DFT results

Within vdW-DF3-opt1, the magnesium mercury zinc sulfide MgHgZnS3 (#44) is found to have a calculated band gap of 1.1 eV.
Within r2SCAN0, vanadium nitride (#109) (remark: doubtful) is found to have a calculated band gap of 1.3 eV. As measured, VN (NaCl type, Fm-3m) has a band gap of 0 eV (a metal, no gap).
intermetallic CoCuAuNi2 (#99) was studied in PBEsol, where its calculated band gap equals 0.0 eV.
Within GW (G₀W₀@r2SCAN), AlSiTe3 (#12) is found to have a calculated band gap of 1.9 eV.
Within HSE06, the mercury cadmium selenide HgCd4Se5 (#82) is found to have a calculated band gap of 1.2 eV.
the nickel aluminum chloride NiAlCl6 (#12) (+4.5% biaxial strain in the (100) plane) was studied in HSEsol, where its calculated band gap equals 0.8 eV.
Within SG4, Mg3P2O8 (Cmce) (+1% biaxial strain in the (001) plane) is found to have a calculated band gap of 5.0 eV.
A two-dimensional crystal of silver fluoride was studied in AM05, where its calculated band gap equals 0.0 eV.
Within HISS, C10H10Br4 (P21/c) (at 2 GPa) is found to have a calculated band gap of 4.1 eV.
the sodium barium arsenide Na4BaAs2 (#166) was studied in TPSSh, where its calculated band gap equals 1.1 eV.
Within PBEsol, the tin bismuth sulfide SnBi4S7 (#8) (-4.5% uniaxial strain along [100]) is found to have a calculated band gap of 0.2 eV.
Within LDA, intermetallic MnFe3In4 (#123) (remark: doubtful: it relaxed to a cell whose proportions differ from the given one's by over 8%) is found to have a calculated band gap of 0.0 eV.
Co2RuSi2 (R3m) (on the lattice of Co2NiSi2) was studied in HSE06, where its calculated band gap equals 0.0 eV.
Within HSE06, K2GeI4 (I4/mmm) is found to have a calculated band gap of 1.1 eV.
Within r2SCAN, BeCd3TeS3 (Amm2) (on the lattice of BeHg3TeS3) is found to have a calculated band gap of 1.5 eV.
C2N4O4S3 (#15) (at 1.5 GPa) was studied in HSE06+D3, where its calculated band gap equals 2.6 eV.
3R-ScAgO2 was studied in rSCAN, where its calculated band gap equals 2.5 eV. In the lab, it shows an optical gap of 3.8 eV (powder, diffuse reflectance).
Within PBEsol, RuCo2CuRh2Al6 (Pmm2) is found to have a calculated band gap of 0.0 eV.
Within revPBE0, In6TeSe2S3 (P3m1) (-1% uniaxial strain along [11-20]) (remark: doubtful) is found to have a calculated band gap of 1.3 eV.
Within HSE12s, C7H6N4Se3 (P-1) is found to have a calculated band gap of 2.5 eV.
the rubidium zinc phosphide RbZnP (#187) was studied in PBEsol, where its calculated band gap equals 0.7 eV.
In2Al5Sb6As (#160) was studied in HSE06, where its calculated band gap equals 0.6 eV.
C24H16S2 (#14) (at 0.5 GPa) was studied in mTASK, where its calculated band gap equals 2.3 eV.
antifluorite potassium hexachlororhenate (+3% uniaxial strain along [001]) was studied in r2SCAN (remark: not the ground state), where its calculated band gap equals 1.6 eV.
Within HSE06, AlBNP (#12) is found to have a calculated band gap of 2.1 eV.
Within HSE12, intermetallic TiNiAl4 (#13) is found to have a calculated band gap of 0.0 eV.
C10H24N2O4 (C2/m) was studied in RS-DDH, where its calculated band gap equals 7.7 eV.
Within PBEsol, Ag4TeSe2 (#1) (+1% uniaxial strain along [100]) is found to have a calculated band gap of 0.0 eV.
Within HSE06, Cd2Hg3S3Se2 (#166) is found to have a calculated band gap of 0.0 eV.
the barium aluminum tin oxide BaAl2SnO6 (#148) (on the lattice of BaAl2PbO6) was studied in DD-r2SCANH, where its calculated band gap equals 6.6 eV.
intermetallic RhAu8 (#139) was studied in SOGGA, where its calculated band gap equals 0.0 eV.
Within HSE06, Ag (Fm-3m) (-1.5% biaxial strain in the (111) plane) is found to have a calculated band gap of 0.0 eV. In experiments on unstrained Ag (Fm-3m), the band gap is 0 eV (a metal, no gap).